DFT results

| compound | symmetry | system | functional | remark | result | lab value |
|---|---|---|---|---|---|---|
| Hf8C5 | R-3m | under biaxial strain of +1% in the (0001) plane | r²SCAN | - | lattice constant a 6.608 Å; length of lattice vector c 15.87 Å; density 12.35 g cm⁻³; avg. NN distance rNN 2.276 Å; d_min(C–first shell) 2.267 Å; maximum distance from C to its first-shell neighbors 2.329 Å | - |
| In4P3As | R3m | +1% biaxial strain in the (0001) plane | PBEsol | - | (0001) out-of-plane strain -0.596 % | - |
| CaCdSn2 | P4/mmm | - | optB88-vdW | doubtful | average electron speed at the Fermi level 7.051 10⁵ m/s | - |
| lutetium oxyiodide | P4/nmm | under biaxial strain of -2% in the (001) plane | PBE+D3(BJ) | - | (001) out-of-plane strain 1.359 % | - |
| NaNbN2 | R-3m | (0001) plane strained biaxially by +3%, remaining dimensions unchanged | r²SCAN | - | electron band mass 0.75 m₀ | - |
| PZT 50/50 | Pmm2 | +2.25% shear, axes [100] and [001] | MACE-MPA-0 (machine-learned potential) | - | ΔE vs. the undeformed cell 0.407 meV per atom; σ_shear 0.430 GPa | - |
| CdZnCl4 | - | 2D sheet | PBEsol | - | lattice constant a 3.653 Å; b lattice parameter 6.386 Å; avg. NN distance rNN 2.485 Å; thickness d from the bottommost to the topmost atom 2.833 Å | - |
| W4S5Se3 | Pm | under biaxial strain of +1% in the (001) plane | PBE+D3(BJ) | - | direction-averaged hole mass mh (harmonic mean) 0.676 m₀; ΔE vs. the undeformed cell 2.850 meV per atom; mean in-plane stress σ∥ (positive = tensile) 2.625 GPa | - |
| PbVO3 | P4mm | under biaxial strain of +0.8% in the (110) plane | r²SCAN | - | magnetization M 0.20 μB per atom | - |
| Rb3V3O8 | P-3m1 | - | PBE+U | - | volume per atom 16.7 Å³ per atom | - |
| Mg3Zn2O5 | C2/m | - | PBE | - | electron band mass 0.29 m₀ | - |
| HfZrMo2N4 | Pmm2 | - | PBE+SOC | - | density of states within about 0.2 eV of the Fermi energy 0.307 states/eV per atom | - |
| HfVSe2Te2 | - | 2D sheet | HSE06 | - | calculated band gap Eg 0.00 eV | - |
| Zn2HfSnO6 | P21/c | -3% biaxial strain in the (010) plane | PBEsol | - | maximum distance from Sn to its first-shell neighbors 2.068 Å; (010) out-of-plane strain 2.406 % | - |
| copper manganese tin sulfide | I-4 | - | PBE | - | maximum local spin moment 4.036 μB | Cu2MnSnS4 (I-42m): ordered moment = 4.28 μB (single crystal, for Mn, 2 K, single-crystal neutron diffraction) |
| rock-salt silver monofluoride | - | - | PBEsol | doubtful | density of states within about 0.2 eV of the Fermi energy 0.222 states/eV per atom | - |
| H2NiO2 | P3m1 | - | HSE06 | not the ground state | maximum local spin moment 1.711 μB | H2NiO2 (beta, brucite type, P-3m1): ordered moment = 2 μB (powder, for Ni, neutron diffraction) |
| GeSiC2 | P-3m1 | - | rev-vdW-DF2 | - | calculated band gap Eg 1.00 eV | - |
| BiSbSe2Te | R3m | +2.4% biaxial strain in the (0001) plane | LDA | without LO-TO splitting | highest phonon wavenumber at q = 0 (without LO–TO splitting) 172 cm⁻¹ | unstrained BiSbSe2Te (R3m): highest zone-centre phonon = 186.6 cm⁻¹ (5 K, polarised Raman scattering) |
| Pt4GeSi3 | Pm | +0.8% uniaxial strain along [010] | PBE | - | maximum distance from Pt to its first-shell neighbors 3.036 Å; average strain perpendicular to the loading direction -0.300 % | - |
| ThSn | Pm-3m | - | PBEsol | - | volume per atom 28.0 Å³ per atom | - |
| inverse perovskite Ba3PbO | - | under biaxial strain of -2.4% in the (001) plane | r²SCAN+D3(BJ) | - | calculated band gap Eg 0.00 eV | - |
| hafnium dioxide | Pbca | - | PBEsol | - | B0 195 GPa | bulk modulus = 220 GPa (at room temperature, by x-ray diffraction under pressure) |
| Co2PtNi2 | R-3m | under biaxial strain of +1.6% in the (0001) plane | PBE | - | density of states within about 0.2 eV of the Fermi energy 1.256 states/eV per atom; near-EF spin polarization -73.97 %; maximum local spin moment 1.841 μB | - |